DFT results

Within PBE, Au2In (P63/mmc) is found to have a formation enthalpy of -0.10 eV/atom.

Within PBE+D3(BJ), Sb3ScSe3Te3 (R3m) is found to have a V/N of 28.0 Å^3/atom.

CGe2Si (Pmm2) (+1% uniaxial strain along [010]) was studied in PBE, where its V/N equals 16.4 Å^3/atom.

B2Cr5Si (I4/mcm) was studied in PBEsol, where its V/N equals 9.8 Å^3/atom.

Within PBEsol, Al4As7Ga4Sb (Pm) is found to have a conduction-band effective mass of 0.05 m_0.

wurtzite ZnTe (P63mc) was studied in PW91 (remark: doubtful: it includes the strain energy of another functional's geometry), where its ΔE relative to the ZB phase equals 1.94 meV per atom.

Experiment gives SrFeO2 (P4/mmm) a volume of 13.84 Å³/atom (diffraction). Within PBE, SrFeO2 (P4/mmm) (no spin) is found to have a V/N of 13.0 Å^3/atom.

Within PBEsol, BaSrHfZrO6 (P4/nmm) is found to have a calculated minimum direct band gap of 3.363 eV.

Within PBEsol, an ultrathin sheet of bismuth telluride chloride (+1.6% uniaxial strain along a shortest lattice vector) (remark: without LO-TO splitting) is found to have a highest optical phonon frequency at Γ of 190 1/cm.

Within PBEsol, an ultrathin sheet of Sb2SeTe2 (+1.6% biaxial strain in its plane) is found to have a mean distance to the closest neighbouring atom of 2.950 Å, a thickness between the outermost atoms of 7.109 Å, a shortest Te–X distance (X in the first shell) of 2.986 Å and a longest Te–X distance (X = first-shell neighbor) of 3.144 Å.

Within PBE, I6KNa2Sb (P4/m) (remark: doubtful: the gap is so narrow that the bands may be inverted) is found to have a conduction-band effective mass of 0.13 m_0.

Within SevenNet-l3i5 (machine-learned potential), Mg4O7Zn3 (R-3m) is found to have a frequency of the lowest Γ-point optical mode (negative values denote imaginary frequencies) of 67.35 1/cm.

Al3N4Ti (P-43m) was studied in rVV10, where its formation enthalpy equals -1.33 eV/atom.

In the lab, unstrained BN (cubic, F-43m) shows a static permittivity of 7.1 (300 K, IR reflectivity). Within PBE+D4, boron nitride (F-43m) (+2% biaxial strain in the (001) plane, other dimensions held) is found to have a total (electronic + ionic) dielectric constant of 7.1.

Within PBE, NbRu2Ta (I4/mmm) (at 10 GPa) is found to have a V/N of 15.4 Å^3/atom.

As measured, SrZrO3 (Pm-3m) has a density of 5.48 g/cm³ (cubic, theoretical density) and a = 4.154 Å (cubic perovskite, high-temperature phase, stable above 1360 K). cubic SrZrO3 (Pm-3m) was studied in PBEsol, where its crystallographic density Dx equals 5.333 g/cc, its mean distance to the closest neighbouring atom equals 2.238 Å, its cell parameter a equals 4.134 Å and its average Sr-site bond length (12 nearest neighbors) equals 2.923 Å.

Within r2SCAN, Mn4FeGaO7 (P63/mmc) is found to have a maximum site-projected spin moment of 4.450 Bohr magnetons.

Experiment gives HfSi2 (Cmcm) a volume of 16.23 Å³/atom (diffraction). Within rev-vdW-DF2, HfSi2 (P6/mmm) is found to have a V/N of 16.3 Å^3/atom.

Within PW91, FH2La (P6/mmm) (-3% uniaxial strain along [11-20], other dimensions held) is found to have a calculated bandgap of 2.52 eV.

Within r2SCAN, LaScSe3 (P3m1) is found to have a hole effective mass (harmonic mean over directions) of 0.509 m_0.

O3-nickel dioxide (+2.4% biaxial strain in the (0001) plane) was studied in PBE+D3(BJ), where its V/N equals 11.3 Å^3/atom.

Within GFN1-xTB (tight binding), Ga3In5N8 (P-4) is found to have a frequency of the lowest Γ-point optical mode (negative values denote imaginary frequencies) of 71.90 1/cm.

O7Sc3Ta (C2221) (-0.8% biaxial strain in the (010) plane) was studied in MACE-MPA-0+D3(BJ) (machine-learned potential), where its E_strain equals 1.685 meV per atom and its average of the two in-plane principal stresses (tension taken as positive) equals -2.916 GPa.

AlGa3P5Tl (R3m) was studied in PET-MAD-S 1.6 (machine-learned potential), where its B0 equals 74 GPa.

Within PBE+U, Sr2MnTi2O7 (P-421m) is found to have a V/N of 16.4 Å^3/atom.

Within PBEsol, H2NbSc (Pmmm) (+1.2% biaxial strain in the (100) plane) is found to have an average DOS within approximately ±0.2 eV of the Fermi level of 0.464 states/eV per atom.

Within PET-OMat-S+D3(BJ) (machine-learned potential), GaIn3SSe3 (P3m1) (+1.5% biaxial strain in the (0001) plane) is found to have a V/N of 28.0 Å^3/atom.

Within WC, PdPt3Si4 (Pm) (+3.6% shear strain between [001] and [100]) is found to have an average DOS within approximately ±0.2 eV of the Fermi level of 0.234 states/eV per atom.

Within PET-MAD-S 1.6 (machine-learned potential), AgH2Li (R-3m) is found to have an elastic stiffness coefficient c11 of 87.99 GPa, an elastic stiffness coefficient c12 of 55.93 GPa, an elastic stiffness coefficient c13 of 31.61 GPa, an elastic stiffness coefficient c33 of 87.07 GPa and an elastic stiffness coefficient c44 of -0.57 GPa.

CuBS2 (I-42d) was studied in GLLB-SC, where its hole effective mass (harmonic mean over directions) equals 0.577 m_0.

Mg2Pd3O8 (P63mc) (+1.12% shear strain between [1-100] and [0001]) was studied in r2SCAN+rVV10, where its calculated minimum direct band gap equals 1.153 eV.

Within HSE06@PBE, an ultrathin sheet of GaInSSe (+1.5% biaxial strain in its plane) is found to have a calculated bandgap of 2.18 eV.